Calculated properties

* CoNiPt$_{2}$Si$_{4}$ (#6): DFT-PBEsol volume 13.3 Å³ per atom
* 4H-CSi (#186), under biaxial strain of +1.5% in the (0001) plane: AM05 volume 10.6 Å³ per atom [experiment: unstrained CSi (R3m): volume 10.36 Å³/atom (diffraction)]
* famatinite Cu$_{3}$S$_{4}$Sb (#121): DFT-PBEsol volume 19.1 Å³ per atom [experiment: volume 19.49 Å³/atom (diffraction)]
* ordered Pd$_{2}$Ge$_{0.5}$Si$_{0.5}$ (#59): MACE-MPA-0 (machine-learned potential) volume 14.9 Å³ per atom